Crystal, Symmetry, Case, Theory, Result, observed
AuI4LiO12, "P-1, triclinic", -, r2SCAN, heat of formation -0.41 eV/atom, -
AuCsPt2S4, "Cmmm, orthorhombic", (001) slab, r2SCAN+rVV10, γ_surf 0.15 J/m², -
Al2LaO6Y, "Pmc21, orthorhombic", -, r2SCAN, volume per atom 10.6 A^3/atom, -
"SnS:Ag ([Ag] = 10^19.1 cm⁻³, growth temperature 300 °C, anion share 1)", -, -, HSE (33% exact exchange) defect energies in mass action, log10 of the p-type carrier density in 1/cm³ 19.10; base-10 logarithm of the compensating charge per cubic centimeter 13.75; thermodynamic supersaturation 0.00737 eV, -
NiPtAl2, P21, -, r2SCAN, heat of formation -0.87 eV/atom, -
Li2S4SnSr, "I-42m, tetragonal", -, r2SCAN+rVV10, net spin moment 0.00 μ_B/atom, -
In2Ir, "Fm-3m, cubic", -, PBE, net spin moment 0.00 μ_B/atom, -
Br3Cs4I, "P4/mmm, tetragonal", -, r2SCAN+rVV10, stabilisation energy of the self-trapped hole relative to the delocalised hole 0.54 eV; self-trapped hole (STH) level above Ev 1.77 eV; energy barrier for small-polaron hopping of holes 0.13 eV, -
"(Mg, Te)-codoped GaAs (10^19.85 and 10^18.8 cm⁻³, respectively) grown at 1000 °C with anion share 0.65 under a hydrogen partial pressure of 10^−1 bar and post-annealed at 475 °C", -, -, VASP (PBEsol), log10 of the p-type carrier density in 1/cm³ 19.81; acceptor ionization energy EA 0.0202 eV; base-10 logarithm of the compensating charge per cubic centimeter 18.63; thermodynamic supersaturation -0.0770 eV, -
ThAs, Fm-3m, -, r2SCAN+rVV10, volume per atom 26.9 A^3/atom, volume 26.62 Å³/atom (diffraction)
Be2PoTe, "P3m1, trigonal", "gap: HSE06, wavelength: 589, thickness: 500", r2SCAN+rVV10 with independent particles and HSE06's gap, independent-particle electronic dielectric constant 7.43, -
LaPtGe, I41md, (110) surface, PBE, γ_surf 0.95 J/m², -